Simulation summary

With BEEF-vdW, we obtain for chalcopyrite ZnGeAs2 (space group I-42d) an enthalpy of formation of -0.2 eV per atom. When it is measured, the formation enthalpy is -73.2 kJ/mol. With r2SCAN, we obtain for Fe2BP3O12 (space group P63/m) an enthalpy of formation of -2.2 eV per atom. Calculations on Ag2 O2 Pd1 (space group Immm) with MS2 yield an enthalpy of formation of -0.2 eV per atom. Calculations on Lu2O3 (space group Ia-3) with PBE yield an enthalpy of formation of -3.5 eV per atom. Measurements on it find a formation enthalpy of -1878.2 kJ/mol, or -3.8932 eV/atom (cubic, 298 K). With r²SCAN+D4, we obtain for DyFeO3 (space group Pnma) an enthalpy of formation of -2.9 eV per atom. Experiment gives DyFeO3 (Pnma) a formation enthalpy of -1370 kJ/mol (298.15 K, solid-state electrochemical cells and DSC). Calculations on Cs2 Cu1 Nb1 Se4 (space group Fddd) with SCAN yield an enthalpy of formation of -1.1 eV per atom. Calculations on Ga3 Ge2 O10 Pr3 S3 (space group P-62c) with PBE yield an enthalpy of formation of -2.1 eV per atom. Calculations on TmAu2 (space group I4/mmm) with BEEF-vdW yield an enthalpy of formation of -0.9 eV per atom.